Compound & Functional & Volume per atom [Å³ per atom] & observed \\
\hline
δ-NbN & DFT-HSE06 & 10 & volume = 10.47 Å³/atom (diffraction) \\